First-principles data

C8H7F3O6PbS (P-1)
functional: hybrid DFT (HSE06)
theoretical electronic band gap: 3.28 eV

CsH3Li2O3 (P2_1/m)
functional: hybrid DFT (HSE06)
theoretical electronic band gap: 6.15 eV

Mo6O24Rb8Zr (C2/m)
functional: hybrid DFT (HSE06)
theoretical electronic band gap: 5.47 eV

Tl4PaS4 (C2/m)
functional: hybrid DFT (HSE06)
theoretical electronic band gap: 1.55 eV

C14H11N3O2S (P-1)
functional: r²SCAN+rVV10
theoretical electronic band gap: 2.01 eV

MnMo2O8 (P-1)
functional: hybrid DFT (HSE06)
theoretical electronic band gap: 3.34 eV

Ag3F4 (I-42d)
functional: hybrid DFT (HSE06)
theoretical electronic band gap: 1.49 eV

SrIr2Sn2 (P4/nmm)
functional: DFT (r2SCAN)
theoretical electronic band gap: 0.00 eV

iron dititanate (C2/c)
functional: hybrid DFT (HSE06)
theoretical electronic band gap: 1.95 eV

AsF5Sr (Pbcm)
functional: hybrid DFT (HSE06)
theoretical electronic band gap: 6.84 eV

KNiO8Os2 (C2/m)
functional: r²SCAN+U
theoretical electronic band gap: 0.00 eV

molybdenum sulfide selenide (P-3m1)
functional: hybrid DFT (HSE06)
theoretical electronic band gap: 1.29 eV
experiment: MoSeS (P3m1): optical gap = 1.78 eV (film, 1 layer, 0 K, photoluminescence of the neutral exciton)

CeRb2S4U (P2/m)
functional: hybrid DFT (HSE06)
theoretical electronic band gap: 0.78 eV

NbPt5Ti4 (P4/mmm)
functional: DFT (r2SCAN)
theoretical electronic band gap: 0.00 eV

FrSc(SeO4)2 (P-3)
functional: hybrid DFT (HSE06)
theoretical electronic band gap: 6.21 eV

La3N3Zn (P4/mmm)
functional: DFT (r2SCAN)
theoretical electronic band gap: 0.00 eV

ordered Sr0.5Ca1.5Ga (Pmc2_1)
functional: DFT (r2SCAN)
theoretical electronic band gap: 0.00 eV

Na6Zn(SO4)4·2H2O (P-1)
functional: hybrid DFT (HSE06)
theoretical electronic band gap: 7.05 eV

ZnZr2Se4 (Fd-3m)
functional: hybrid DFT (HSE06)
theoretical electronic band gap: 0.00 eV

HfPd5Sn (P4/mmm)
functional: hybrid DFT (HSE06)
theoretical electronic band gap: 0.00 eV

C14H15NO2S (P-1)
functional: hybrid DFT (HSE06)
theoretical electronic band gap: 4.15 eV

MgY8 (Fmmm)
functional: DFT (r2SCAN)
theoretical electronic band gap: 0.00 eV

HgP2 (P63/mmc)
functional: GW (G₀W₀@r²SCAN)
theoretical electronic band gap: 0.76 eV

Li4O6PbPt (C2)
functional: hybrid DFT (HSE06)
theoretical electronic band gap: 3.12 eV

AgBaScSe3 (P2_1/m)
functional: hybrid DFT (HSE06)
theoretical electronic band gap: 1.41 eV

Ca8Ga2In (Immm)
functional: DFT (r2SCAN)
theoretical electronic band gap: 0.00 eV

CrNi2Rh (Pmm2)
functional: DFT (r2SCAN)
theoretical electronic band gap: 0.00 eV

FH3Sr2 (Pmc2_1)
functional: hybrid DFT (HSE06)
theoretical electronic band gap: 5.15 eV

Br7Cs2Cu2K (I4/mmm)
functional: hybrid DFT (HSE06)
theoretical electronic band gap: 0.00 eV

In2Mg3Sn (Cmmm)
functional: DFT (r2SCAN)
theoretical electronic band gap: 0.00 eV

ordered Ge0.5Si0.5O2 (I-4)
functional: GW (G₀W₀@r²SCAN)
theoretical electronic band gap: 8.63 eV

Ca4P6N12S (I-43m)
functional: hybrid DFT (HSE06)
theoretical electronic band gap: 5.51 eV